Ba2Cu2PAs (space group P-6m2) by HSE06 hybrid DFT (remark: doubtful: it includes the strain energy of another functional's geometry) => formation energy -0.9 eV per atom
Mg2HgBeTe4 (space group P3m1) by r2SCAN meta-GGA => calculated smallest direct gap 1.192 eV
Ni3Al (space group Cmmm) by DFT (PBEsol) => density of states within about 0.2 eV of the Fermi level 0.903 states/eV per atom
phenanthrene (C14H10), 1 GPa by r²SCAN+D3(BJ) (remark: doubtful) => electron effective mass 2.44 electron masses
TiSn3S6Se2 (space group C2), at 0.5 GPa by HSE06 hybrid DFT => calculated band gap 0.9 eV
SrPtGa2Si (space group I4mm), 2.5 GPa by r2SCAN meta-GGA => volume 19 Å³ per atom
Co2Ag3Cu3 (space group Amm2) by r2SCAN meta-GGA => density of states within about 0.2 eV of the Fermi level 0.426 states/eV per atom, spin polarisation near the Fermi level -35.50 %, largest spin moment on one atom 1.876 μB
CaCu5-type YCo5, +1% uniaxial deformation along [11-20] by DFT (PBEsol) => density of states within about 0.2 eV of the Fermi level 1.522 states/eV per atom, spin polarisation near the Fermi level -78.30 %, largest spin moment on one atom 1.575 μB, energy relative to the unstrained cell 0.607 meV/atom, uniaxial stress, positive in tension 1.508 GPa; vs measured: unstrained YCo5 (CaCu5 type, P6/mmm): ordered moment 1.74 μB (for Co, neutron diffraction)
C14H12N2O4 (space group P-1) by r²SCAN+rVV10 (remark: doubtful: the cell may not be fully relaxed) => calculated smallest direct gap 3.141 eV
anatase-type ZrO2 (space group I41/amd) by TM => formation energy -3.5 eV per atom; vs measured: ZrO2 (monoclinic, P21/c): formation enthalpy -263.1 kcal/mol (298 K)
NaLaHf2O6 (space group R3) by r2SCAN meta-GGA => volume 13 Å³ per atom
CuGePSe (space group R3m), +1.5% biaxial strain in the (10-10) plane by SCAN => density of states within about 0.2 eV of the Fermi level 0.140 states/eV per atom
In3Al2P3As2 (space group R3m), 2 GPa by DFT (PBEsol) => hole mass (harmonic mean over directions) 0.185 m_e
Cd2HgSe3 (space group I4/mmm) by DFT-LDA => volume 22 Å³ per atom
cubic KMnCl3, (111) in-plane biaxial strain of -1% by HSE06 hybrid DFT => volume 25 Å³ per atom
Ag2SiSe3 (space group Cc) by PET-OMat-S+D3(BJ) (machine-learned potential) (remark: without LO-TO splitting) => highest zone-center phonon 450 cm⁻¹
NiSb4Te7 (space group P-3m1), at 4 GPa by r²SCAN+rVV10 => change in volume -8.634 %
YMn3Ga9 (space group C2/m), -1.5% uniaxial deformation along [001] by HSE06 hybrid DFT => density of states within about 0.4 eV of the Fermi level 0.304 states/eV per atom, spin polarisation near the Fermi level -21.03 %, largest spin moment on one atom 3.504 μB
C6H12N2PdS4 (space group P-1) by rev-vdW-DF2 => calculated band gap 2.1 eV
CS2 (space group Pnma) by HSE06+D3 => electron effective mass 1.53 electron masses
O3-LiCrO2, +1.6% uniaxial deformation along [0001] by rigid-ion Morse (force field) (remark: not the ground state) => energy relative to the unstrained cell 1.172 meV/atom, uniaxial stress, positive in tension 2.669 GPa
Sr2CaGa2P4 (space group P1) by r²SCAN0 => calculated smallest direct gap 2.673 eV
Hf3SiO8 (space group I-42m) by HISS+SOC => calculated smallest direct gap 7.458 eV
C18H10Br2N2O4 (space group P21/c), 1 GPa by DFT-LDA => volume 10 Å³ per atom; vs measured: C18H10Br2N2O4 (P21/c) at ambient pressure: volume 11.87 Å³/atom (293 K, diffraction)